Rb₂Au₃Tl (space group Pmma, No. 51) by PBE => net magnetic moment 0.00 μB/atom
colquiriite-type LiCaVF₆ by r2SCAN (remark: the magnetic order is undecided) => largest atomic moment 1.53 μB, magnetisation 0.21 T, lead of parallel spins over the best other order 0.0 meV per magnetic atom
LiMgAs (space group F-43m) by r2SCANh => calculated band gap 2.19 eV
Lu₃CuSiS₇ (space group P6₃, No. 173) by HSE06, on the structure from r2SCANh => electronic permittivity in HSE06 6.55
AgTe₃I (space group Pma2, No. 28) by r2SCAN+rVV10 => volume 34.7 Å³/atom; vs measured: AgTe3I (Pmna): volume = 33.55 Å³/atom (diffraction)
GaAl3As4 (space group P-4m2), start: r²SCAN by G0W0 from r2SCAN => least direct gap by G0W0 from r2SCAN 2.38 eV, excess of the least direct gap over the band gap by G0W0 from r2SCAN 0.02 eV; vs measured: Ga0.25Al0.75As (alloy, F-43m): smallest direct gap = 2.42 eV (300 K, Schottky barrier photoresponse)
Zr6NiAl2 (space group P-62m) by r2SCAN => bulk modulus 109 GPa
Li₂Cu₂IrO₆ (space group C2/m, No. 12) by r2SCAN linear response => magnon speed by linear response 42.8 km/s
Zr6PbBi (space group P-4m2) by r2SCAN => formation energy -0.25 eV/atom
Mn₃Ir₄ (space group I4/mmm, No. 139) by r2SCAN => formation energy -0.39 eV/atom
SbCl₅ (space group C2/c, No. 15) by r2SCAN+D4 => volume 30.4 Å³/atom; vs measured: SbCl5 (P63/mmc): volume = 31.50 Å³/atom (diffraction)
NaV₂Br₆ (space group Fdd2, No. 43), transition: Curie by r2SCAN+U fit to orders => Curie-Weiss temperature by the fit to orders 116 K, magnon bandwidth by the fit to orders 52 meV, spin-wave stiffness by the fit to orders 60 meV Å²
MgZn₂BeTe₄ (space group I-4, No. 82) by r2SCAN+rVV10 => formation energy -0.61 eV/atom
ScNiC₂ (space group P4/nmm, No. 129) by PBE => formation energy -0.29 eV/atom
Ta₃Co₂Si₂Te₂ (space group R3m, No. 160) by r2SCAN+rVV10 => volume 19.4 Å³/atom
MnV₃O₂(OH)₉·H₂O (space group P1, No. 1) by r2SCAN+U+rVV10 => formation energy -1.59 eV/atom